{"compound": "Mn1 P1 Te3", "space_group": "C2", "method": "r²SCAN0", "magnetic moment per atom [μ_B/atom]": 0.01}
{"compound": "Ba3Ru2O7", "space_group": "I4/mmm", "method": "SevenNet-0 (machine-learned potential)", "elastic tensor component C44 [GPa]": 36.54, "Poisson's ratio (Voigt–Reuss–Hill average)": 0.326, "polycrystalline longitudinal elastic wave velocity v_l [km/s]": 4.730, "v_t (polycrystal) [km/s]": 2.403, "Debye temperature Θ_D from the average sound velocity [K]": 325.3}
{"compound": "Ba1 P1 Se3", "space_group": "P21/c", "system": "on the lattice of BaPS3", "method": "DFT-PBE", "harmonic mean of the directional hole effective masses [m_0]": 0.802}
{"compound": "Al2 Bi3 In1", "space_group": "P3m1", "method": "DFT-PBEsol", "remark": "doubtful", "elastic tensor component C44 [GPa]": 17.01, "Poisson's ratio (Voigt–Reuss–Hill average)": 0.357, "polycrystalline longitudinal elastic wave velocity v_l [km/s]": 2.972, "v_t (polycrystal) [km/s]": 1.400, "Debye temperature Θ_D from the average sound velocity [K]": 144.8}
{"compound": "Ba4Zr3SnO12", "space_group": "P4/mmm", "system": "+2% biaxial strain in the (001) plane, other dimensions held", "method": "DFT-r2SCAN", "energy difference ΔE with respect to the unstrained lattice [meV atom⁻¹]": 13.64, "mean in-plane normal stress in the tension-positive convention [GPa]": 7.040}
{"compound": "Ni1 Si2", "space_group": "Fm-3m", "system": "-3% uniaxial strain along [001]", "method": "DFT-PBE", "near-Fermi-level density of states (DOS, window half-width ≈ 0.2 eV) [states/eV per atom]": 0.300, "average Fermi velocity [10⁵ m/s]": 6.738, "energy difference ΔE with respect to the unstrained lattice [meV atom⁻¹]": 3.105, "σ (uniaxial, tension positive) [GPa]": -2.200}
{"compound": "Al2 La1 O6 Y1", "space_group": "I-42m", "system": "+1.6% biaxial strain in the (001) plane", "method": "MACE-MPA-0 (machine-learned potential)", "energy difference ΔE with respect to the unstrained lattice [meV atom⁻¹]": 5.308, "mean in-plane normal stress in the tension-positive convention [GPa]": 4.782}
{"compound": "ordered Cd0.5Zn0.5Te", "space_group": "P3m1", "method": "GW (G₀W₀@PBEsol)", "calculated energy band gap [eV]": 1.28}
{"compound": "N3 Ta2 Zr1", "space_group": "P-62m", "method": "PET-OMAD-S (machine-learned potential)", "bulk modulus K [GPa]": 272}
{"compound": "Hf1 Re1 S3 Se1", "space_group": "P3m1", "system": "+3% shear strain between [1-100] and [0001]", "method": "PBE+D3(BJ)", "average nearest-neighbor distance ⟨d_NN⟩ [Å]": 2.483, "shortest Hf–neighbor distance in the first coordination shell [Å]": 2.502, "distance from Hf to its farthest first-shell neighbor [Å]": 2.649}
{"compound": "cubic CsGeI3", "space_group": "Pm-3m", "method": "SevenNet-0+D3(BJ) (machine-learned potential)", "formation energy from the elements [eV/atom]": -1.16}
{"compound": "cristobalite-type BPO4", "system": "-0.5% uniaxial strain along [100]", "method": "DFT-r2SCAN", "volume [Å^3/atom]": 10.5, "expt.": "unstrained BPO4 (I-4): volume = 10.38 Å³/atom (diffraction)"}
{"compound": "K", "space_group": "Im-3m", "method": "DFT (LDA)", "near-Fermi-level density of states (DOS, window half-width ≈ 0.2 eV) [states/eV per atom]": 0.715, "average Fermi velocity [10⁵ m/s]": 8.302}
{"compound": "Co1 Cu1", "space_group": "Pm-3m", "method": "DFT-PBEsol", "formation energy from the elements [eV/atom]": 0.27}
{"compound": "Nb1 O4 V1", "space_group": "Cmmm", "system": "-3.6% uniaxial strain along [100]", "method": "SevenNet-0 (machine-learned potential)", "volume [Å^3/atom]": 11.4}
{"compound": "Ge7Si", "space_group": "Pmn21", "method": "GFN1-xTB (tight binding)", "Debye temperature Θ_D from the average sound velocity [K]": 304.0}